Simulation summary

| Crystal | Space group | Case | Theory | Remark | Calculated direct band gap [eV] | experiment |
|---|---|---|---|---|---|---|
| dolomite-type BaB$_2$TiO$_6$ | R$\bar{3}$, No. 148 | uniaxial ε_[0001] = +3%, ε$_⊥$ = 0 | PBEsol | - | 2.616 | - |
| MoSeTe | - | sheet | WC | - | 1.342 | - |
| trigonal Al$_3$P$_2$As | P3m1, No. 156 | with the lattice vectors of Ga$_3$P$_2$As | HSE06 | - | 3.289 | - |
| MgZn3O4 | P3m1 | +2.4% biaxial strain in the (11-20) plane | GW (G0W0@PBEsol) | - | 2.330 | Mg0.25Zn0.75O (alloy, wurtzite, P63mc): band gap 3.8 eV (film, 300 K, optical absorption) |
| wurtzite indium monophosphide | - | - | revPBE | - | 0.448 | InP (P63mc): band gap 1.42 eV (nanostructure, 300 K, photoluminescence) |
| orthorhombic MgZr$_2$O$_5$ | Cmcm, No. 63 | - | LAK | - | 5.052 | - |
| CaMgSi | Pnma | +0.8% uniaxial strain along [001] | HSE06 | doubtful: the step to a band edge, which was taken from another method's bands, may not hold here | 0.368 | unstrained CaMgSi (Pnma): band gap 0.26 eV (photoemission) |
| rhombohedral ZnCl$_2$ (zinc(II) chloride) | R$\bar{3}$m, No. 166 | - | rev-vdW-DF2 | - | 4.151 | - |
| InAl3B2N6 | Cm | on the lattice of GaAl3B2N6 | LDA | - | 1.295 | - |
| Ruddlesden-Popper distrontium titanate | - | pressure: 8 GPa | GW (G0W0@PBE) | - | 4.062 | - |
| rhombohedral Sb$_2$Se$_2$Te | R3m, No. 160 | biaxial ε$_∥$ = +2%, (0001) plane | GW (G0W0@PBE) | doubtful: the step to a band edge, which was taken from another method's bands, may not hold here | 0.161 | - |
| trigonal SnZrSSe$_3$ | P3m1, No. 156 | - | PBE+D3(BJ) | - | 0.883 | - |
| monoclinic La$_2$YLuO$_6$ | Pm, No. 6 | ε_[001] = -3%, uniaxial | WC | - | 4.168 | - |
| hexagonal WMoS$_2$Se$_2$ | P$\bar{6}$m2, No. 187 | biaxial ε$_∥$ = -0.5%, (0001) plane | LDA | - | 1.230 | WMoS2Se2 (alloy, P63/mmc): optical gap 1.74 eV (nanostructure, UV-Vis absorbance) |
| orthorhombic YGaAlN$_3$ | Imm2, No. 44 | with the lattice vectors of YScAlN$_3$ | PBEsol | - | 1.011 | - |
| trigonal In$_3$GaSe$_3$S | P3m1, No. 156 | ε_[11$\bar{2}$0] = +2.4%, uniaxial | PBE+D3(BJ) | - | 0.249 | - |
| tetragonal Mg$_2$CdZnO$_4$ | P4/mmm, No. 123 | - | LAK | - | 3.271 | - |
| hexagonal In$_2$SeS | P$\bar{6}$m2, No. 187 | - | HSE06@PBE | - | 1.171 | - |
| cubic CsGeI3 | Pm-3m | on the lattice of RbGeI3 | HSE06 | - | 0.498 | unstrained CsGeI3 (R3m): band gap 1.6 eV |
| baddeleyite-type hafnium(IV) oxide | - | ε_[010] = +2%, uniaxial | HSE06@PBE | - | 5.922 | unstrained HfO2 (monoclinic, P21/c): smallest direct gap 5.61 eV (powder, 300 K, diffuse reflectance) |
| MnSbS3 | R-3 | -2.4% biaxial strain in the (0001) plane | vdW-DF-C09 | - | 0.596 | - |
| trigonal Al$_3$BN$_4$ | P3m1, No. 156 | - | HSE06@PBE | - | 6.032 | - |
| SnSiO4 | Cc | - | HSE06@PBE | - | 4.654 | - |
| orthorhombic Ge$_3$Si$_3$N$_8$ | Imm2, No. 44 | biaxial ε$_∥$ = +2%, (001) plane | HSE06@PBE | - | 3.169 | - |